{"formula": "hexagonal NiIr5", "sg": "P-6m2", "xc": "PET-OMat-S (machine-learned potential)", "enthalpy of formation [eV atom⁻¹]": 0.1}
{"formula": "orthorhombic TiIrPtAu", "sg": "Pmmm", "xc": "DFT (PBEsol)", "enthalpy of formation [eV atom⁻¹]": -0.6}
{"formula": "orthorhombic BeCd4Se3Te2", "sg": "Imm2", "xc": "DFT-LDA", "enthalpy of formation [eV atom⁻¹]": -0.4}
{"formula": "tetragonal TaIrCoAl", "sg": "P4mm", "xc": "r2SCAN meta-GGA", "enthalpy of formation [eV atom⁻¹]": -0.6}
{"formula": "tetragonal Cu2CrS4", "sg": "P-42m", "xc": "HSE06 hybrid DFT", "remark": "doubtful: it includes the strain energy of another functional's geometry", "enthalpy of formation [eV atom⁻¹]": -0.3}
{"formula": "tetragonal TaWGeSi3", "sg": "P4mm", "xc": "DFT (PBEsol)", "enthalpy of formation [eV atom⁻¹]": -0.4}
{"formula": "tetragonal AuH4WNS4", "sg": "I-4", "xc": "HSE06+D3(BJ)", "enthalpy of formation [eV atom⁻¹]": -0.4}
{"formula": "monoclinic In2AlGaSSe3", "sg": "Cm", "xc": "rVV10", "enthalpy of formation [eV atom⁻¹]": -0.6}
{"formula": "monoclinic AgZrPO5", "sg": "C2/c", "xc": "r²SCAN+D3(BJ)", "remark": "doubtful: it includes the strain energy of another functional's geometry", "enthalpy of formation [eV atom⁻¹]": -2.5}
{"formula": "orthorhombic TaNb5As2P4", "sg": "Imm2", "xc": "DFT (PBEsol)", "enthalpy of formation [eV atom⁻¹]": -1.0}
{"formula": "tetragonal CaZnCN", "sg": "P4/nmm", "xc": "r2SCAN meta-GGA", "enthalpy of formation [eV atom⁻¹]": -0.3}
{"formula": "Tl2PdHgCl6", "sg": "C2/m", "xc": "r²SCAN+rVV10", "remark": "doubtful: it includes the strain energy of another functional's geometry", "enthalpy of formation [eV atom⁻¹]": -0.9}
{"formula": "LaInN", "sg": "P4/nmm", "xc": "MACE-MPA-0 (machine-learned potential)", "enthalpy of formation [eV atom⁻¹]": -0.7}
{"formula": "cubic Mg2ScNbO6", "sg": "Fm-3m", "xc": "MACE-MPA-0 (machine-learned potential)", "enthalpy of formation [eV atom⁻¹]": -2.5}
{"formula": "orthorhombic Cu2In4SbPSe4", "sg": "C222", "xc": "PET-OMat-S (machine-learned potential)", "enthalpy of formation [eV atom⁻¹]": -0.3}
{"formula": "hexagonal TiNbCAs", "sg": "P6_3mc", "xc": "HSE06 hybrid DFT", "enthalpy of formation [eV atom⁻¹]": -1.0}
{"formula": "rhombohedral BaCuInSn", "sg": "R3m", "xc": "HSE06 hybrid DFT", "remark": "doubtful: it includes the strain energy of another functional's geometry", "enthalpy of formation [eV atom⁻¹]": -0.4}
{"formula": "orthorhombic ordered Sr0.5Ca0.5Cl2", "sg": "Cmmm", "xc": "r²SCAN+SOC", "enthalpy of formation [eV atom⁻¹]": -2.8}
{"formula": "LaCoGa5", "sg": "P4/mmm", "xc": "DFT (PBEsol)", "enthalpy of formation [eV atom⁻¹]": -0.5}
{"formula": "monoclinic La4AsPCl4", "sg": "C2/m", "xc": "HSE06+D3(BJ)", "enthalpy of formation [eV atom⁻¹]": -2.3}
{"formula": "InGa4Al2Sb7", "sg": "R3m", "xc": "r2SCAN meta-GGA", "enthalpy of formation [eV atom⁻¹]": -0.2}
{"formula": "rhombohedral YIn3O6", "sg": "R3", "xc": "DFT-LDA", "remark": "doubtful: it includes the strain energy of another functional's geometry", "enthalpy of formation [eV atom⁻¹]": -2.4}
{"formula": "D0c Pt3Al", "experimental value": "Pt3Al (P4/mbm): formation enthalpy = -280 kJ/mol (quoted from the de Boer 1988 and Pretorius 1991 compilations)", "xc": "BEEF-vdW", "enthalpy of formation [eV atom⁻¹]": -0.7}
{"formula": "In4AlP5", "sg": "I-4m2", "xc": "DFT-LDA", "remark": "doubtful: it includes the strain energy of another functional's geometry", "enthalpy of formation [eV atom⁻¹]": -0.3}